Q: What does r2SCAN+D3(BJ) give for TiPt4Te10 [C2/m] (at 3 GPa)?
A: The volume is 24.2 Å³ per atom.

Task: estimate the EAM (force field) result for Al5Ag3 [Cm, No. 8] (+1% biaxial strain in the (001) plane).
Answer: volume 16.8 Å³ per atom

Task: estimate the DFT-PBEsol result for SnIn7Ba2 [P-4m2, No. 115].
Answer: volume 29.4 Å³ per atom

Task: estimate the DFT-r2SCAN result for Ni2MnAs [P4/mmm, No. 123] (-1.6% biaxial strain in the (001) plane).
Answer: volume 12.0 Å³ per atom

Task: estimate the PET-MAD-S 1.6 (machine-learned potential) result for A15 V3Sb [Pm-3n, No. 223].
Answer: volume 14.8 Å³ per atom
In experiments on it, the volume is 14.71 Å³/atom (diffraction).

Task: estimate the DFT-PBEsol result for 6H-ZnS (+3% uniaxial strain along [11-20]).
Answer: volume 19.5 Å³ per atom
Measurements on unstrained ZnS (8-layer polytype, P63mc) find a volume of 19.71 Å³/atom (diffraction).

Q: What does DFT (LDA) give for Sr2Ge3Se8 [C2/m, No. 12]?
A: The volume is 25.8 Å³ per atom.

Q: What does DFT-HSE06 give for Nb3VCo2Si4 [C2]?
A: The volume is 13.5 Å³ per atom.

Q: What does DFT-r2SCAN give for Np [P4/nmm, No. 129] (+2% biaxial strain in the (001) plane)?
A: The volume is 18.5 Å³ per atom.
When unstrained Np (Pnma) is measured, the volume is 19.22 Å³/atom (diffraction).

Q: What does SevenNet-0 (machine-learned potential) give for Pd12VTi2 [I4/m, No. 87]?
A: The volume is 15.2 Å³ per atom.

Q: What does DFT-r2SCAN give for stannite SnHgCu2S4 (at 8 GPa)?
A: The volume is 19.5 Å³ per atom.

Task: estimate the HSE06+D3 result for TlInCl6 [C2] (-3.6% biaxial strain in the (001) plane).
Answer: volume 27.1 Å³ per atom